Simulation summary

With HSE06, we obtain for Hg2Li10S7 (space group No. 42) a calculated band-gap energy of 3.77 eV.
With r2SCAN+rVV10, we obtain for H2SBr2 (space group No. 44) a calculated band-gap energy of 1.39 eV.
Calculations on Hf2LuNaO4F4 (space group No. 121) with DD-r2SCANH with spin-orbit coupling yield a calculated band-gap energy of 8.25 eV.
With GW (G₀W₀@r2SCAN), we obtain for SnZrS3 (space group No. 62) (start: r²SCAN) a calculated band-gap energy of 1.80 eV. Experiment gives SnZrS3 (Pnma) a band gap of 1.21 eV (powder, optical measurement).
With r2SCAN, we obtain for Sr2B3H12F (space group No. 63) a calculated band-gap energy of 6.53 eV.
Calculations on LiLaOS (space group P4/nmm) with r2SCANh yield a calculated band-gap energy of 4.28 eV.
Calculations on Li2C6Te (space group No. 164) with HSE06 yield a calculated band-gap energy of 0.00 eV.
Calculations on Ga3Au (space group No. 129) with r2SCAN yield a calculated band-gap energy of 0.00 eV.
With PBE, we obtain for V2Ta8O7 (space group No. 139) a calculated band-gap energy of 0.00 eV.
Calculations on Ba2KRbF6 (space group No. 11) with r2SCAN yield a calculated band-gap energy of 7.16 eV.
With HSE06, we obtain for Ca2Mn3O8 (space group C2/m) a calculated band-gap energy of 3.49 eV.
Calculations on VRb3Cl6 (space group No. 166) with r2SCAN+U yield a calculated band-gap energy of 1.66 eV.